{"compound": "Ba2BiNbO6", "space_group": "C2/m", "method": "MACE-MPA-0 (machine-learned potential)", "heat of formation [eV atom⁻¹]": -2.59}
{"compound": "Au6Ag2Ge", "space_group": "Cmmm", "method": "r²SCAN+SOC", "heat of formation [eV atom⁻¹]": 0.04}
{"compound": "NiPtAl", "space_group": "Pnma", "method": "PBEsol", "heat of formation [eV atom⁻¹]": -0.74}
{"compound": "TaWGe2Si2", "space_group": "P4/mmm", "method": "optPBE-vdW", "remark": "doubtful: it includes the strain energy of another functional's geometry", "heat of formation [eV atom⁻¹]": -0.09}
{"compound": "LaAuGa₂Al₄", "space_group": "P4/mmm", "method": "r²SCAN", "heat of formation [eV atom⁻¹]": -0.55}
{"compound": "Sc₈RuPtPd₄Zn₂", "space_group": "C2/m", "method": "vdW-DF-cx", "remark": "doubtful: it includes the strain energy of another functional's geometry", "heat of formation [eV atom⁻¹]": -0.82}
{"compound": "Hf₅ZrSn₂Ge", "space_group": "Amm2", "method": "r²SCAN", "heat of formation [eV atom⁻¹]": -0.53}
{"compound": "SnBiSe", "space_group": "P3m1", "method": "SCAN", "remark": "doubtful: it includes the strain energy of another functional's geometry", "heat of formation [eV atom⁻¹]": -0.22}
{"compound": "MgTiNi2Bi2", "space_group": "I-42d", "method": "r²SCAN", "heat of formation [eV atom⁻¹]": -0.33}
{"compound": "Ca₃LaGe₂", "space_group": "Pmc2₁", "method": "PBEsol", "heat of formation [eV atom⁻¹]": -0.61}
{"compound": "ZrVMoGe₂", "space_group": "Pmc2₁", "method": "HSE06", "heat of formation [eV atom⁻¹]": -0.42}
{"compound": "Zr₅TiC₆", "space_group": "C2/m", "method": "HSE06", "remark": "doubtful: it includes the strain energy of another functional's geometry", "heat of formation [eV atom⁻¹]": -0.97}
{"compound": "Na3AgTe4O14", "space_group": "C2/m", "method": "SevenNet-0 (machine-learned potential)", "heat of formation [eV atom⁻¹]": -1.15}
{"compound": "monoclinic Cu₂GeS₃", "method": "PET-OMAD-S (machine-learned potential)", "heat of formation [eV atom⁻¹]": -0.37, "experimental value": "formation enthalpy = -214 kJ/mol, or -0.369 eV per atom (by electromotive force measurements)"}
{"compound": "Ti₃Ir₂PdZnIn₂", "space_group": "Amm2", "method": "WC", "remark": "doubtful: it includes the strain energy of another functional's geometry", "heat of formation [eV atom⁻¹]": -0.55}
{"compound": "CoGa2", "space_group": "I4/mmm", "method": "PBEsol", "heat of formation [eV atom⁻¹]": -0.25}
{"compound": "RbLi2YCl6", "space_group": "R-3", "method": "r²SCAN+rVV10", "heat of formation [eV atom⁻¹]": -2.40}
{"compound": "Sc5GeTe4", "space_group": "I4/m", "method": "r²SCAN", "heat of formation [eV atom⁻¹]": -1.29}
{"compound": "CaCu₃SiGe₃O₁₂", "space_group": "R3̄", "method": "HSE06", "heat of formation [eV atom⁻¹]": -1.69}
{"compound": "CrSeI", "space_group": "P21/m", "system": "sheet, 1 layer", "method": "r²SCAN+rVV10", "heat of formation [eV atom⁻¹]": -0.80}
{"compound": "Sn₄Ge₄SeSTe₆", "space_group": "Cm", "method": "LDA", "remark": "doubtful: it includes the strain energy of another functional's geometry", "heat of formation [eV atom⁻¹]": -0.20}
{"compound": "LiAgHgSnS₃Te", "space_group": "P1", "method": "SG4", "heat of formation [eV atom⁻¹]": -0.38}
{"compound": "Ti₃Se", "space_group": "I4̄", "method": "r²SCAN+SOC", "heat of formation [eV atom⁻¹]": -0.72}
{"compound": "V₃CrMoAl", "space_group": "I4/mmm", "method": "AM05", "remark": "doubtful: it includes the strain energy of another functional's geometry", "heat of formation [eV atom⁻¹]": -0.12}